DFT results

Formula & Symmetry & Case & Method & Remark & Calculated bandgap energy [eV] & lab value \\
\hline
RbDyO$_{2}$ & R$\bar{3}$m & - & HSE06 & 4f levels left out & 5.07 & - \\
NiAs-type palladium monotelluride & - & - & r2SCAN & - & 0.00 & band gap 0 eV (NiAs type, a metal, no gap) \\
OsPBr & P2$_{1}$/c & - & r2SCAN+rVV10 & - & 0.28 & - \\
NiHf$_{2}$S$_{6}$ & P$\bar{3}$m1 & - & HSE06 & - & 0.70 & - \\
potassium cuprate(III) & Cmcm & - & r2SCAN+rVV10 & - & 1.25 & - \\
K$_{2}$NiP & Cmcm & - & r2SCAN & - & 0.00 & - \\
K2ZnH4 & P21/m & - & HSE06 & - & 5.17 & - \\
BaIn2O4 & Pnma & - & DD-r2SCANH with spin-orbit coupling & - & 4.33 & BaIn2O4 (monoclinic, P21/c): band gap 2.8 eV (powder, diffuse reflectance) \\
CsBaP$_{7}$ & P2$_{1}$/m & - & r2SCAN+rVV10 & - & 1.74 & - \\
RbKCuP & Pnma & - & HSE06 & - & 1.86 & - \\
PbHf$_{3}$Si$_{4}$O$_{16}$ & P$\bar{4}$m2 & - & HSE06 & - & 3.53 & - \\
L21 Co$_{2}$HfGa & - & - & r2SCAN & - & 0.00 & - \\
CeZrSb & I4/mmm & - & r2SCAN+rVV10 & - & 0.00 & - \\
AcAl11SiO17N2 & Cmc21 & - & r2SCAN & - & 5.52 & - \\
Cs$_{3}$AlS$_{3}$ & C2/m & - & r2SCAN & - & 3.29 & - \\
delafossite AgCoO2 & R-3m & - & r2SCAN+rVV10 & - & 1.06 & - \\
lithium oxide & Fm$\bar{3}$m & - & HSE06 & - & 6.65 & band gap 8.0 eV (single crystal) \\
Ra$_{3}$Pd$_{8}$ & R3m & - & r2SCAN & - & 0.00 & - \\
BiMgVO$_{5}$ & P2$_{1}$/c & - & DD-r2SCANH with spin-orbit coupling & - & 5.18 & - \\
PbBrF & P4/nmm & - & r2SCAN & - & 2.97 & - \\
RbLuSe2 & R-3m & - & DD-r2SCANH with spin-orbit coupling & - & 3.26 & - \\
cesium silver antimony chloride double perovskite & Fm$\bar{3}$m & - & DD-r2SCANH with spin-orbit coupling & - & 2.88 & - \\
Y$_{2}$Pd$_{6}$B & Fm$\bar{3}$m & - & r2SCAN & - & 0.00 & - \\
rock-salt yttrium monosulfide & - & - & r2SCAN+rVV10 & - & 0.00 & band gap 0 eV (a metal, no gap) \\
bismuth triborate & P$\bar{3}$ & without spin polarization & r2SCAN & - & 5.09 & BiB3O6 (C2): band gap 4.55 eV (single crystal) \\
cesium tin chloride & Pnma & - & r2SCAN+rVV10 & - & 3.50 & CsSnCl3 (phase not stated): band gap 2.8 eV \\
Ca$_{2}$Ru$_{2}$Al & Cmce & - & r2SCAN & - & 0.00 & - \\
LaYAl$_{2}$O$_{6}$ & Pmn2$_{1}$ & - & DD-r2SCANH with spin-orbit coupling & - & 7.31 & - \\
SiNF & R$\bar{3}$m & - & HSE06 & - & 6.74 & - \\
CsAs$_{4}$O$_{6}$I & P6/mmm & - & HSE06 & - & 3.53 & - \\
NbSBr & Imm2 & - & HSE06 & - & 0.90 & - \\
Rb$_{2}$Cd$_{2}$O$_{3}$ & P2$_{1}$/c & - & HSE06 & - & 2.00 & - \\